formula; space group; case; functional; result; observed
AuTi2Zn; I4/mmm; lattice parameters set to Ti2PdZn values; r2SCAN meta-GGA; "in-plane ρλ product 5.665 10⁻¹⁶ Ω m²; c-axis resistivity scaling figure of merit (ρ_0λ) 12.58 10⁻¹⁶ Ω m²"; -
Cs2H4Pb; I4/mmm; -; PBEsol+SOC; cell volume per atom 23 A^3/atom; -
Co3PtNi2; P3m1; -; EAM (force field); lowest optical phonon frequency at Γ (imaginary shown as negative) 50.25 cm^-1; -
O9Sr3Ti2Zr; P-3m1; -; rigid-ion Morse (force field); "modulus of rigidity (Hill average) 92.39 GPa; Young's modulus (Voigt–Reuss–Hill average) 234.7 GPa; stiffness matrix element C11 297.7 GPa; stiffness matrix element C12 110.1 GPa; stiffness matrix element C13 102.3 GPa; stiffness matrix element C33 307.2 GPa"; -
AsCd2Ge2P3; C2; -; vdW-DF-cx; calculated energy band gap 0.4 eV; -
AgCuMo6; Pm-3; -; DFT (PBEsol); "lowest optical phonon frequency at Γ (imaginary shown as negative) 118.6 cm^-1; λ_e-ph 0.578; average distance an electron travels between collisions at 300 K 3.361 nm"; -
CrCo3; Pm-3m; -; LAK; ΔH_f 0.7 eV atom⁻¹; -
NaYO2; P63/mmc; -; DFT (PBEsol); cell volume per atom 14 A^3/atom; NaYO2 (C2/c): volume = 13.62 Å³/atom (diffraction)